| Crystal | Space group | Case | Functional | Remark | High-frequency dielectric constant ε∞ | measured |
|---|---|---|---|---|---|---|
| orthorhombic disodium ditungstate (Na2W2O7) | Cmce | - | r2SCAN+D3 | - | 3.13 | - |
| orthorhombic BaSm2ZnO5 | Pnma | - | revPBE | - | 4.62 | - |
| BaDy2CuO5 | Pnma | on the r2SCAN+D3 structure | PBEsol+U | on the structure from r²SCAN+D3 | 5.23 | - |
| alpha-SnSe | Pnma | - | r2SCAN+D3 | - | 14.8 | electronic permittivity 16 (single crystal, along c, 295 K, far-infrared reflectance) |
| B1 burnt lime | - | - | HSEsol | - | 3.38 | electronic permittivity 3.28 (square of refractive index, labelled sodium D line) |
| YGG (YGG) | - | - | BLYP | - | 4.13 | electronic permittivity 3.72 (garnet) |
| monoclinic lanthanum(III) phosphate | - | - | HSEsol | - | 3.22 | - |
| monoclinic PrCOB (Ca4PrO(BO3)3) | Cm | - | r2SCANh | - | 2.94 | - |